1. tetragonal MgMo2O4 in I-4m2: r²SCAN volume 10.7 Å³/atom
2. triclinic Pr17Dy6YO36 in P1: r²SCAN formation energy -3.68 eV/atom
3. rhombohedral CdGaSbTe in R3m, start: HSE06: G0W0@HSE06 least direct gap by G0W0 from HSE06 0.80 eV, excess of the least direct gap over the band gap by G0W0 from HSE06 0.00 eV
4. RhBiSb in P21/c: r²SCAN bulk modulus 102 GPa
5. Y2PbO in I-42d, neutral Y vacancy, Y-rich: r²SCAN formation energy 1.90 eV
6. orthorhombic Y3AlS6 in Cmc2_1: r2SCAN+rVV10 volume 22.6 Å³/atom
7. CdZn4Te4Se in Imm2: evGW0 calculated band gap 2.38 eV
8. orthorhombic elemental boron in Pnnm, Cd_B center: the study of a defect (r2SCAN, against HSE06's band edges) defect's formation energy in mid-gap, under the growth that favours it 5.53 eV
9. TbH2Br in R-3m: r2SCAN+rVV10 density 6.36 g/cm³, energy above competing phases -18 meV/atom
10. monoclinic Mn24GeSi7O32F16 in Cm: r2SCAN+U shear modulus 42 GPa, Young's modulus 113 GPa
11. Sc7Si2Te2 in Imm2: r2SCAN+rVV10 (remark: the magnetic order is undecided) largest atomic moment 0.38 μB, magnetisation 0.00 T, size of the spin polarisation at Fermi level 0.00 %, lead of parallel spins over the best other order -1 meV per magnetic atom
12. triclinic PdAl7W12O48 in P1: HSE06 calculated least direct gap 2.51 eV
13. orthorhombic bismuth chromite: r2SCAN+rVV10 volume 11.5 Å³/atom; vs experiment: BiCrO3 (C2/c): volume = 11.77 Å³/atom (80 K, diffraction)
14. HfZr4O in C2/c, element: O: r2SCAN, harmonic lowest optical phonon at Γ (negative if imaginary) by r2SCAN 78 cm⁻¹, highest phonon at Γ without the LO shift by r2SCAN 443 cm⁻¹, lowest phonon among the waves that double the cell (negative if imaginary) by r2SCAN 58 cm⁻¹, most imaginary phonon (negative, or 0 if there is none) by r2SCAN 0 cm⁻¹, top of the phonon spectrum by r2SCAN 443 cm⁻¹, mean phonon frequency by r2SCAN 192 cm⁻¹
15. tetragonal Ba3In2O5Cl2 in I4/mmm: r2SCAN+rVV10 density-of-states mass of the electrons 0.36 mₑ, density-of-states mass of the holes 2.37 mₑ, electrons' least distance to the next band, among the states near their edge 0.97 eV, electron mass in the lightest direction 0.27 mₑ, electron mass in the heaviest direction 0.78 mₑ, distance from the electrons' edge to the other spin's 0.00 eV
16. L10 MnPd in P4/mmm, (211)-oriented surface: r²SCAN surface energy 1.86 J/m2
17. tetragonal ZnBe3Te4 in I-42m, (110)-oriented surface: r2SCAN+rVV10 surface energy 0.54 J/m2
18. cubic HfRh2Au in Fm-3m: r²SCAN volume 16.1 Å³/atom
19. orthorhombic AgInTeSe in I2_12_12_1: r²SCAN net magnetic moment 0.00 μB/atom
20. triclinic Rb24Pb7SnF48 in P1, non-spin-polarized: r²SCAN density 4.61 g/cm³, cohesive energy 3.79 eV/atom
21. hexagonal Cu5Al in P-62m: r²SCAN formation energy -0.14 eV/atom
22. LaWBO6 in P21: r2SCAN+U shear modulus 40 GPa, Young's modulus 107 GPa
23. CuPt-ordered GaAlAs2, temperature: 300, carriers: electrons, doping: 19: r²SCAN mobility of electrons at 300 K by AMSET along the second-best axis 3534 cm²/(V s), share of polar phonons in the pure crystal's scattering of electrons at 300 K 92 %, rate at which polar phonons scatter electrons in the pure crystal at 300 K 5.3 per ps, mobility with 10¹⁹ electrons per cm³ at 300 K by AMSET 856 cm²/(V s), conductivity with 10¹⁹ electrons per cm³ at 300 K by AMSET 1371 S/cm, peak power factor with electrons at 300 K by AMSET along the best axis 12.7 μW/(cm K²)
24. cubic Ne63Tl in Fm-3m: rev-vdW-DF2 density 1.57 g/cm³, energy above competing phases 35 meV/atom, states at Fermi level 0.24 per eV per atom
25. tetragonal Sr4Ti3IrO12 in P4/m: HSE06 largest atomic moment 0.45 μB, magnetisation 0.00 T, lead of parallel spins over the best other order -61 meV per magnetic atom
26. orthorhombic SrCu2Ga3 in Cmcm: r²SCAN volume 17.9 Å³/atom
27. tetragonal MgAl2GeN4 in I-42m: r2SCAN+rVV10 density 3.91 g/cm³, energy above competing phases 36 meV/atom, cohesive energy 5.27 eV/atom
28. AlB2-type hafnium diboride in P6/mmm: r²SCAN shear modulus 253 GPa, Young's modulus 572 GPa; vs experiment: shear modulus = 223 GPa (ceramic), Young's modulus = 500 GPa (AlB2 type)
29. monoclinic AsS2 in C2: r2SCAN+rVV10 net magnetic moment 0.00 μB/atom
30. tetragonal Fe2Co4GaSi in P4/mmm: r²SCAN volume 11.2 Å³/atom
31. Zr5BBi3 in P63/mcm: r²SCAN shear modulus 64 GPa, Young's modulus 160 GPa
32. trigonal Mg4Nb2O9 in P-3c1: r²SCAN volume 10.7 Å³/atom; vs experiment: volume = 10.79 Å³/atom (diffraction)